First-principles data

HoPd₂Ge₂ (#139) was studied in r2SCAN, where its formation energy equals -0.82 eV atom⁻¹.
BaSr₃Pt₂ (#164) was studied in r2SCAN, where its formation energy equals -0.68 eV atom⁻¹.
As₂P₂S₄ (#15) was studied in r2SCAN, where its formation energy equals -0.17 eV atom⁻¹.
LiBeB2N3 (Cm) was studied in PBE, where its formation energy equals -1.07 eV atom⁻¹.
AgS (#145) was studied in r2SCAN, where its formation energy equals -0.04 eV atom⁻¹.
Sn2SeS (Pmn21) was studied in rev-vdW-DF2, where its formation energy equals -0.50 eV atom⁻¹.
Within r2SCAN+D4, Zr2Te3 (R3m) is found to have a formation energy of -0.99 eV atom⁻¹.
LiZrCl₄ (#10) was studied in HSE06+D3, where its formation energy equals -2.02 eV atom⁻¹.
Within r2SCAN+rVV10, BiHfCl6 (P-1) is found to have a formation energy of -1.67 eV atom⁻¹.
AsSBr (Ama2) was studied in optB86b-vdW, where its formation energy equals -0.23 eV atom⁻¹.
Within r2SCAN, Cs2Ge2Br3Cl3 (P1) is found to have a formation energy of -1.36 eV atom⁻¹.
Within r2SCAN+rVV10, KBaI₃ (#62) is found to have a formation energy of -1.91 eV atom⁻¹.
Cu₃SbSe₄ (#121) was studied in HSE06, where its formation energy equals -0.28 eV atom⁻¹. Experimentally, it has a formation enthalpy of -178.6 kJ/mol, or -0.2314 eV/atom (powder, 298 K, EMF).
SrAu₂GeSe₄ (#23) was studied in r2SCAN+rVV10, where its formation energy equals -0.71 eV atom⁻¹.
Within r2SCAN+rVV10, MoOClF (#71) is found to have a formation energy of -1.95 eV atom⁻¹.
Within rev-vdW-DF2, PbTaS₂ (#187) is found to have a formation energy of -0.94 eV atom⁻¹.